Sc7In8VSe16 (C2/m) was studied in HSEsol, where its energy of formation equals -1.27 eV/atom.

Within r2SCAN meta-GGA, NbNiOs (P63/mmc) (remark: −2.13 eV on another face) is found to have an adsorption energy of F by r2SCAN of -1.723 eV.

Within r2SCAN+rVV10, Nd2MgSe4 (111) (Fd-3m) is found to have a surface energy of 0.73 J/m2.

LiCoAs (P4/nmm) was studied in r2SCAN+rVV10, where its volume equals 13.8 Å³/atom.

Within r2SCANh, AgCuZnGeTe4 (I-4) is found to have a theoretical least direct gap of 0.39 eV, a density of 5.92 g/cm³ and an energy above competing phases of 21 meV/atom.

A (011) slab of Sr8Cr7O28(SeO4) (P1) (no spin) was studied in r2SCAN meta-GGA, where its surface energy equals 0.39 J/m2.

Within r2SCAN+rVV10, the (001) surface of La4Bi3Te (I4/mmm) is found to have a surface energy of 0.64 J/m2.

B-type Y2O3 was studied in a learned potential, on slabs that it relaxed and DFT didn't, where its mean surface energy of the equilibrium shape, from slabs that a learned potential relaxed and DFT didn't equals 1.24 J/m², its share of the equilibrium shape on its main form of face, from slabs that a learned potential relaxed and DFT didn't equals 26 %, its flatness of the equilibrium shape, from slabs that a learned potential relaxed and DFT didn't equals 1.26, its elongation of the equilibrium shape, from slabs that a learned potential relaxed and DFT didn't equals 1.037 and its sphericity of the equilibrium shape, from slabs that a learned potential relaxed and DFT didn't equals 0.88.

Within r2SCAN meta-GGA, a dilute In solute in FeB-type HfSi (Pnma) is found to have a heat of solution of In of 1.11 eV, a heat of solution of In at saturation of 1.15 eV and a change of volume by one atom of In of 10.8 Å³.

Within r2SCAN meta-GGA, BaCaTi2O6 (Amm2) is found to have a density of 5.00 g/cm³, an energy above competing phases of 33 meV/atom and a cohesive energy of 6.44 eV/atom.

CuCd2GaTe4 (I-4) was studied in r2SCANh, where its theoretical band gap equals 1.30 eV.

Pr2NbO4(AsO4) (I-4m2) was studied in r2SCAN meta-GGA, where its energy of formation equals -2.92 eV/atom.

GdYAl4 (F-43m) was studied in r2SCAN meta-GGA, where its bulk modulus equals 83 GPa.

RaInAlSe4 (P4/nbm) was studied in HSE06 hybrid DFT, where its theoretical least direct gap equals 2.88 eV and its theoretical band gap with spin-orbit coupling equals 2.53 eV.

The (11-1) surface of Nd2Ta2O7Cl2 (C2/m) was studied in r2SCAN meta-GGA, where its surface energy equals 0.91 J/m2.

Within r2SCAN meta-GGA, Nd2Ni2In (201) (P4/mbm) (no spin) is found to have a surface energy of 1.04 J/m2.

NaCa3RuO6 (11-20) (R-3c) was studied in r2SCAN meta-GGA, where its ionization energy equals 3.88 eV.

LiSr3Pd (001) (Pnma) was studied in r2SCAN meta-GGA, where its work function equals 2.74 eV.

Within HSE06, as a correction to r2SCAN+rVV10, β-Zr2O(PO4)2 (100) is found to have an ionisation energy by HSE06 of 8.98 eV and an electron affinity by HSE06 at the most stable face of 2.92 eV.

Ti3SiC2 MAX phase (face: (0 0 1)) was studied in r2SCAN meta-GGA, where its surface energy of the lowest termination of (001) equals 2.66 J/m² and its work function of the lowest termination of (001) equals 5.05 eV.

KBiO2 (C2/c) was studied in r2SCAN meta-GGA, where its density equals 6.09 g/cm³, its energy above competing phases equals -42 meV/atom and its cohesive energy equals 3.68 eV/atom.

Within r2SCAN meta-GGA, Fe3Ni3Pt2 (Pmmm) is found to have an energy of formation of -0.24 eV/atom.

Dy5S4 (R-3m) was studied in r2SCAN meta-GGA, where its energy of formation equals -2.01 eV/atom.

Na24Er7BiBr48 (P-1) was studied in r2SCAN+rVV10 (remark: 4f moments left out), where its net moment equals 0.00 μB/atom.

Within r2SCAN meta-GGA, Ag2BeSnTe4 (I-4) is found to have a volume of 30.3 Å³/atom.

BiGaSe (Pnma) was studied in r2SCAN+rVV10, where its net moment equals 0.00 μB/atom.

Within r2SCAN meta-GGA, CaY2BeO5 (P21/c) is found to have a bulk modulus of 94 GPa.

Ba8RuNb7O28 (P1) was studied in r2SCAN meta-GGA, where its bulk modulus equals 50 GPa.

Within r2SCAN meta-GGA, the (001) surface of Hf(CN2)2 (Pbcn) is found to have a surface energy of 0.53 J/m2.

Within HSE06 hybrid DFT, alpha-AgGaO2 is found to have a volume of 12.0 Å³/atom. When AgGaO2 (Pna21) is measured, the volume is 13.59 Å³/atom (293 K, diffraction).

The (101) surface of Ni7SnTa16O48 (P-1) was studied in r2SCAN+U (remark: perhaps lowered by a distortion), where its surface energy equals 1.22 J/m2.

CsCuO (I4/mmm) was studied in r2SCAN meta-GGA, where its net moment equals 0.00 μB/atom.